Simulation summary

PW91 predicts that orthorhombic Al2ScYN4 (Pmm2) (Pmm2 chemical order, 46% hetero-pairs) has a V/N of 11 Å³ per atom.
r²SCAN predicts that orthorhombic NbTaN2 (Pmm2) (Pmm2 chemical order, 50% hetero-pairs) has an average DOS within approximately ±0.4 eV of the Fermi level of 0.061 states/eV per atom.
LDA predicts that monoclinic Na6SiWO8 (P2) (+1% (100) biaxial strain, out-of-plane dimension fixed) has a calculated smallest valence-to-conduction band gap at the same k-point of 2.933 eV.
LDA gives hexagonal LaN (P63mc) (at the lattice parameters of AcN) a calculated E_g of 1.1 eV.
PBEsol predicts that tetragonal NbN (I41md) has a K_0 of 339 GPa. Measurements on NbN (hexagonal epsilon-NbN, P63/mmc) find a bulk modulus of 360 GPa (powder, synchrotron XRD in diamond-anvil cell).
PBE predicts that cubic Ni3Fe5 (Im-3m) has an a-axis lattice constant of 5.719 Å, a density of 8.083 g/cm3 and an avg. NN distance r_NN of 2.477 Å.
r²SCAN gives NiAs-type MoN (P63/mmc) a V/N of 10 Å³ per atom. When MoN (P63mc) is measured, the volume is 10.01 Å³/atom (diffraction).
PBEsol predicts that orthorhombic Hg3Sb (Pmmm) has a V/N of 24 Å³ per atom.
SevenNet-l3i5 (machine-learned potential) predicts that trigonal Zn2AuHf3 (P-3m1) has a V/N of 19 Å³ per atom.
r²SCAN predicts that rhombohedral Al2PAs (R3m) (strained +1.2% in shear between [0001] and [1-100]) has a calculated smallest valence-to-conduction band gap at the same k-point of 2.582 eV.
WC gives tetragonal Cu2SrGe2 (I4/mmm) an average DOS within approximately ±0.2 eV of the Fermi level of 0.316 states/eV per atom.
PBEsol predicts that PbZrO3 (P4mm) has a density of 7.986 g/cm3, an avg. NN distance r_NN of 2.130 Å, an a-axis lattice constant of 4.114 Å and an average distance from the Zr site to its 5 nearest neighbors of 2.061 Å. In the lab, PbZrO3 (Pbam) shows a density of 8.3 g/cm³.
rSCAN gives rhombohedral ZrSiC2 (R3m) a formation energy of -0.1 eV per atom.
MACE-MPA-0 (machine-learned potential) gives Co2NiPtGe2Si2 (P4mm) a V/N of 13 Å³ per atom.
rVV10 gives rhombohedral Pb5C4Ge (R3m) an average DOS within approximately ±0.2 eV of the Fermi level of 0.281 states/eV per atom.
PET-OMat-S (machine-learned potential) predicts that a two-dimensional structure of Mn2Cl3Br3 has a lowest zone-center optical phonon frequency (negative if imaginary) of -112.3 cm⁻¹.
PBEsol predicts that hexagonal Zn2SeS (P63mc) has a lowest zone-center optical phonon frequency (negative if imaginary) of 39.42 cm⁻¹, an average ε_∞ of 6.660 and a directionally averaged long-wavelength refractive index of 2.581.
PBE+D3(BJ) predicts that CsCl-type RbF has a K_0 of 32 GPa. Measurements on RbF (rock salt, Fm-3m) find a bulk modulus of 27.72 GPa (295 K, adiabatic, from single-crystal constants, ultrasonic pulse).
PBE gives MnAuCoNi5 (Pmmm) (remark: doubtful: it includes the strain energy of another functional's geometry) a formation energy of 0.0 eV per atom.
r²SCAN gives Ta3NbN4O4 (Cm) (+3% biaxial strain in the (001) plane) a V/N of 14 Å³ per atom.
PET-OMAD-S (machine-learned potential) gives tetragonal ZnSnTe2 (I4/mcm) a lowest zone-center optical phonon frequency (negative if imaginary) of -99.63 cm⁻¹.
PBE predicts that rhombohedral Zn5CdMg2S8 (R3m) has a hole effective mass (harmonic mean over directions) of 0.648 m_0.
PBEsol predicts that orthorhombic NiPtS2 (Pmmm) (+3% equibiaxial strain in (001)) has an a-axis lattice constant of 3.348 Å, a unit-cell parameter b of 3.594 Å, a cell length c of 5.761 Å, a density of 7.615 g/cm3, an avg. NN distance r_NN of 2.218 Å and a minimum distance from Ni to its nearest neighbors of 2.181 Å.
PBE0@PBE gives hexagonal Ca2SSe (P-6m2) a calculated smallest valence-to-conduction band gap at the same k-point of 4.378 eV.
HSE06@PBE gives 8H-SiC ([1-100] axis strained uniaxially by +1.6%) a calculated smallest valence-to-conduction band gap at the same k-point of 3.822 eV. When unstrained SiC (3C, F-43m) is measured, the smallest direct gap is 6.0 eV (298 K).
r²SCAN gives PbCdSeTe (R3m) (-0.8% uniaxial strain along [0001]) a V/N of 29 Å³ per atom.
WC predicts that PbRu3O8 (C2/m) (-1% uniaxial strain along [001]) has a calculated E_g of 0.0 eV.
rigid-ion Morse (force field) predicts that scheelite-type ZrGeO4 (-1.2% equibiaxial strain in (110)) has an E(ε) − E(0) of 3.798 meV/atom and an average in-plane stress (σ_xx + σ_yy)/2 (tensile > 0) of -4.842 GPa.
GFN1-xTB (tight binding) predicts that rock-salt GaP (Fm-3m) has a V/N of 19 Å³ per atom. Experimentally, GaP (F-43m) has a volume of 20.24 Å³/atom (diffraction).
PET-OMat-S (machine-learned potential) predicts that tetragonal SnTiBa2O6 (P4/mmm) (-3% (110) biaxial strain, out-of-plane dimension fixed) has an E(ε) − E(0) of 30.82 meV/atom and an average in-plane stress (σ_xx + σ_yy)/2 (tensile > 0) of -12.78 GPa.
PBEsol predicts that orthorhombic ZnMg2O3 (Immm) (+4.5% equibiaxial strain in (001)) (remark: doubtful) has a hole effective mass (harmonic mean over directions) of 1.843 m_0.
PBEsol gives orthorhombic GaInSeTe (Ima2) (-1.2% equibiaxial strain in (001)) a V/N of 26 Å³ per atom.